According to HISS, Y3Zn2In3 (P-62m) (remark: doubtful: it relaxed to a cell whose proportions differ from the given one's by over 8%) has a volume per atom of 24.2 Å^3/atom.

According to DFT (PBEsol), CsZnIrCl6 (P312) has a volume per atom of 29.0 Å^3/atom.

According to GFN1-xTB (tight binding), 1T-TiS2 (P-3m1, trigonal) (remark: doubtful: it relaxed to a cell whose proportions differ from the given one's by over 8%) has a volume per atom of 17.3 Å^3/atom. In experiments on it, the volume is 19.14 Å³/atom (diffraction).

At the MACE-MPA-0 (machine-learned potential) level, Ag3Cd2SbO6 (C2/m, monoclinic) shows a volume per atom of 15.9 Å^3/atom.

At the DFT (r2SCAN) level, Mg4La2AuAg (Amm2) (+2.4% biaxial strain in the (010) plane) shows a volume per atom of 25.3 Å^3/atom.

At the PET-OMAD-S (machine-learned potential) level, Sr2CaPBi (P4/mmm) (at 6 GPa) shows a volume per atom of 30.5 Å^3/atom.

According to PET-OMAD-S (machine-learned potential), Ta3Si4Ge2 (C2, monoclinic) has a volume per atom of 14.8 Å^3/atom.

According to DFT (PBEsol), Rb4IrO4 (rubidium iridium oxide) (C2/m, monoclinic) has a volume per atom of 21.1 Å^3/atom.

According to DFT (r2SCAN), InGa5BSb7 (R3m, rhombohedral) has a volume per atom of 28.2 Å^3/atom.

At the DFT (PBEsol) level, Mg2LaSmCu4 intermetallic (P-6m2, hexagonal) (under uniaxial strain of +0.5% in the [0001] direction) shows a volume per atom of 19.5 Å^3/atom.

At the DFT (PBEsol) level, PbCd6S3Se4 (R3m, rhombohedral) shows a volume per atom of 22.0 Å^3/atom.

At the r2SCAN+rVV10 level, CsRbReO4 (cesium rubidium rhenium oxide) (I-4, tetragonal) shows a volume per atom of 28.1 Å^3/atom.